Computed values

NaSrTeI in R3m, on the lattice of NaCaTeI by PBEsol0 -> calculated band gap E_g 3.83 eV
triclinic Al6AsP3Sb2 in P1, no. 1 by HSE12s -> calculated band gap E_g 1.33 eV
hexagonal ScPtGa in P-62m, no. 189 by HISS+SOC -> calculated band gap E_g 0.00 eV
monoclinic HfZrSe2Te2 in C2/m, no. 12, biaxially strained by -2.4% in the (100) plane by HSE06+D3(BJ) -> calculated band gap E_g 0.00 eV
tetragonal Ba2LaNdN2 in P4mm, no. 99 by HSE12 -> calculated band gap E_g 0.00 eV
monoclinic Ti6C5 in C2/m, no. 12 by HSE06 -> calculated band gap E_g 0.00 eV
L12 PdCu3 in Pm-3m, no. 221, at a pressure of 4.5 GPa by HSE06 -> calculated band gap E_g 0.00 eV; vs experimental value: PdCu3 (Fm-3m) at ambient pressure: band gap = 0 eV (a metal, no gap)
tetragonal Hf2Ti2C3 in I4/mmm, no. 139, same cell size and shape as Hf2Mo2C3 by HSE06 -> calculated band gap E_g 0.00 eV
monoclinic Li2SrBr4 in C2/m, no. 12 by MN15-L -> calculated band gap E_g 4.91 eV
hexagonal Ca3Si5 in P-62m, no. 189 by PBEsol -> calculated band gap E_g 0.00 eV
Lu2BiPO6 in R3m by DSH -> calculated band gap E_g 5.25 eV
tetragonal AgBiOSe in P4/nmm, no. 129, biaxially strained by -3% in the (110) plane by r2SCAN -> calculated band gap E_g 0.68 eV; vs experimental value: unstrained AgBiOSe (P4/nmm): band gap = 0.95 eV (powder, diffuse reflectance)